formula & symmetry & case & functional & remark & result & experiment \\
\hline
monoclinic In$_4$Ga$_2$P$_3$As$_3$ & Cm & uniaxial [001] strain of -2.25%, laterally clamped & PBE & - & computed lowest direct bandgap 0.390 eV & - \\
orthorhombic Zr$_3$N$_2$O$_3$ & Cmc2$_1$ & - & MACE-MPA-0 (machine-learned potential) & - & formation energy -2.63 eV atom⁻¹ & - \\
A-Gd$_2$O$_3$ & - & [0001] axis strained uniaxially by +0.8% & LDA & - & max. atomic spin moment m$_s$ 6.877 Bohr magnetons & - \\
cubic MoSe$_2$ & Pa$\bar{3}$ & - & PBEsol & - & DOS within ~0.4 eV of E$_F$ 0.616 states/eV per atom; degree of spin polarisation around E$_F$ -14.60 % & - \\
orthorhombic Mn$_3$Fe$_5$ & Cmm2 & - & MEAM (force field) & - & volume per atom 11.9 Å³/atom & - \\
ordered MoSe$_{0.5}$S$_{1.5}$ & - & two-dimensional crystal, +1.6% uniaxial strain along the shortest lattice vector & PET-MAD-S 1.6+D3(BJ) (machine-learned potential) & - & energy relative to the unstrained structure 2.676 meV per atom; uniaxial stress (tension positive) 1.802 N/m & - \\
trigonal In$_3$NPAs & P3m1 & [0001] axis strained uniaxially by +1.5% & PBE & - & average transverse strain -0.401 % & - \\
tetragonal V$_2$OTeI$_2$ & P4mm & under an applied pressure of 8 GPa & rev-vdW-DF2 & - & DOS within ~0.2 eV of E$_F$ 0.661 states/eV per atom & - \\
wurtzite CdS & - & - & AM05 & - & volume per atom 25.1 Å³/atom & volume = 25.12 Å³/atom (diffraction) \\
monoclinic LiBO$_2$ & P2$_1$/c & - & PBEsol & - & conduction-band effective mass 0.63 m₀ & - \\
triclinic Zr$_3$WO$_8$ & P1 & - & PBE & - & DOS within ~0.4 eV of E$_F$ 0.389 states/eV per atom & - \\
orthorhombic BaSrRu$_2$O$_6$ & Pmma & Pmma-ordered, unlike-pair fraction 33% & PBEsol & - & mass density 7.060 g/cc; nearest-neighbor distance averaged over all atoms 2.098 Å; a 5.571 Å; unit-cell edge length b 7.866 Å; cell length c 5.615 Å & - \\
monoclinic ordered In$_{0.875}$Ga$_{0.125}$As & Pm & - & LDA & - & volume per atom 26.8 Å³/atom & - \\
RhCo & P-6m2 & +2.4% biaxial strain in the (10-10) plane & PBE & - & DOS within ~0.2 eV of E$_F$ 1.048 states/eV per atom; average v$_F$ 3.709 10⁵ m/s; degree of spin polarisation around E$_F$ -28.12 %; max. atomic spin moment m$_s$ 2.008 Bohr magnetons & - \\
hexagonal Nb$_2$AlC & P6$_3$/mmc & cell parameters taken from Zr$_2$AlC & r²SCAN & - & nearest-neighbor distance averaged over all atoms 2.472 Å; mean bond length between the Nb site and its 3 nearest neighbours 2.259 Å & - \\
trigonal HfSi$_3$C$_4$ & P3m1 & - & PBEsol & - & computed energy band gap 0.81 eV & - \\
cubic Mg$_3$Y$_2$As$_4$ & P$\bar{4}$3m & biaxial ε$_∥$ = +1.5%, (001) plane & HSE06@PBE & - & computed lowest direct bandgap 2.322 eV & - \\
orthorhombic TiWO$_5$ & Pmc2$_1$ & strained +2.25% in shear between [001] and [010] & PBEsol & - & nearest-neighbor distance averaged over all atoms 1.790 Å; min. W–1NN distance 1.720 Å; first-shell W bond distance (max.) 1.881 Å & - \\
tetragonal ordered Sc$_{0.75}$Ga$_{0.25}$N & P4/mmm & - & PET-OMat-S (machine-learned potential) & - & G$_H$ 135.3 GPa; polycrystalline Young's modulus (Hill) 327.9 GPa; C$_{11}$ 386.7 GPa; C$_{12}$ 57.03 GPa; C$_{13}$ 121.9 GPa; C$_{33}$ 334.0 GPa & - \\
Li3Cl2F & I4/mmm & - & GW (G0W0 from PBE) & - & computed lowest direct bandgap 9.281 eV & - \\
monoclinic ordered TiSi$_{0.5}$Ge$_{0.5}$ & C2/m & - & WC & - & DOS within ~0.2 eV of E$_F$ 0.562 states/eV per atom; average v$_F$ 3.345 10⁵ m/s & - \\
trigonal GaBP$_2$ & P3m1 & - & revPBE & - & hole effective mass (harmonic mean over directions) 0.319 m₀; G$_H$ 73.22 GPa; polycrystalline Young's modulus (Hill) 176.2 GPa; C$_{11}$ 190.1 GPa; C$_{12}$ 45.40 GPa & - \\
tetragonal Hf$_2$PtNiGe$_2$ & P$\bar{4}$m2 & - & PBE & - & formation energy -0.83 eV atom⁻¹ & - \\
hexagonal YCl$_3$ & P6$_3$/m & under an applied pressure of 1 GPa & vdW-DF-C09 & doubtful & hole effective mass (harmonic mean over directions) 2.148 m₀ & - \\
rhombohedral NaTiNBr & R3m & - & PBE & doubtful & DOS within ~0.2 eV of E$_F$ 0.315 states/eV per atom; degree of spin polarisation around E$_F$ 54.88 % & - \\
InGaS3 & R-3 & +0.75% uniaxial strain along [0001] & r2SCAN+D3(BJ) & - & volume per atom 20.0 Å³/atom & - \\
rhombohedral ZrSn$_3$S$_8$ & R$\bar{3}$m & [0001] axis strained uniaxially by -3% & HSE06@PBE & - & computed lowest direct bandgap 1.475 eV & - \\
tetragonal Sr$_2$ZrHfO$_6$ & P4mm & - & PBE & - & conduction-band effective mass 0.60 m₀ & - \\
CdI2-type NiO$_2$ & - & - & LDA & - & volume per atom 9.2 Å³/atom & - \\
wurtzite AlSb & P63mc & +2.25% biaxial strain in the (0001) plane & LDA & doubtful & static dielectric constant κ 13.4 & unstrained AlSb (F-43m): static permittivity = 11.5 \\
monoclinic Na$_2$CrFeF$_6$ & C2/m & - & HSE03 & - & total magnetic moment per atom 0.80 μB/atom & - \\
Ho3Ni6Ga2 & Im-3m & - & PBE & - & volume per atom 15.8 Å³/atom & - \\